r2SCAN run on monoclinic CsC2O2 (C2/m, monoclinic), uniaxial ε_[010] = +2.4%, ε⊥ = 0 finished: ε(0) = 6.2
rMGGAC run on orthorhombic Rh-Pt compound RhPt5 (Cmmm, orthorhombic), +3% (010) biaxial strain, out-of-plane dimension fixed finished: DOS near EF (about ±0.2 eV) = 1.894 states/eV per atom
TM run on NaAuO2 (C2/m) finished: atomic volume = 13.1 A^3/atom
HSE12s run on tetragonal molybdenum chromium nitride (MoCrN) (P4/nmm, tetragonal) finished: atomic volume = 10.2 A^3/atom
LDA run on rhombohedral Ta-Pt-Ga compound Ta2PtGa3 (R-3m, rhombohedral) finished: DOS near EF (about ±0.2 eV) = 0.398 states/eV per atom
PBEsol run on orthorhombic Ga3AlN2P2 (Cmm2, orthorhombic) finished: atomic volume = 15.2 A^3/atom
r2SCAN run on ThTeF2 (Pmmn), -2.4% uniaxial strain along [001], other dimensions held finished: lowest zone-centre optic mode frequency (negative when imaginary) = 67.97 cm^-1
LDA run on trigonal calcium magnesium antimonide (CaMg2Sb2) (P-3m1, trigonal), biaxially strained by +2% in the (0001) plane finished: atomic volume = 27.4 A^3/atom [observed: unstrained CaMg2Sb2 (P-3m1): volume = 28.51 Å³/atom (diffraction)]
PBEsol run on Ti2Co3NiAl6 (I4mm), at 6 GPa finished: lowest zone-centre optic mode frequency (negative when imaginary) = 160.6 cm^-1
PBEsol run on tetragonal Ta-Nb-In compound TaNbIn (I4mm, tetragonal) (remark: doubtful) finished: ωp ∥ c = 2.355 eV
r2SCAN run on tetragonal strontium manganese tin germanide (Sr4Mn4Sn3Ge) (I4mm, tetragonal) (remark: not the ground state; without LO-TO splitting) finished: highest-frequency Γ mode without LO–TO splitting = 197 cm^-1
HSE06 run on MgBiO3 (R-3), +1% biaxial strain in the (10-10) plane finished: calculated minimum direct band gap = 2.263 eV, energy relative to the unstrained structure = 2.129 meV per atom, direction-averaged in-plane stress σip (positive for tension) = 2.542 GPa
r2SCAN run on MnFe2Ni (I4/mmm), +1% biaxial strain in the (001) plane (remark: doubtful: it relaxed to a cell whose proportions differ from the given one's by over 8%) finished: DOS near EF (about ±0.2 eV) = 0.737 states/eV per atom, Fermi velocity averaged over the Fermi surface = 3.731 10⁵ m/s, degree of spin polarisation around EF = -56.70 %, maximum spin magnetic moment on a single atom = 3.553 μB, energy relative to the unstrained structure = 1.809 meV per atom, direction-averaged in-plane stress σip (positive for tension) = 2.378 GPa
HSE06 run on InGa5ScSb7 (R3m) finished: calculated minimum direct band gap = 0.678 eV
HSE06 run on cubic gallium aluminum arsenide (GaAl3As4) (P-43m, cubic), biaxially strained by +1.5% in the (001) plane finished: calculated minimum direct band gap = 1.933 eV [observed: unstrained Ga0.25Al0.75As (alloy, F-43m): smallest direct gap = 2.42 eV (300 K, Schottky barrier photoresponse)]
Tersoff (force field) run on 15R-SiC (R3m), +1.6% biaxial strain in the (11-20) plane finished: lowest zone-centre optic mode frequency (negative when imaginary) = 192.0 cm^-1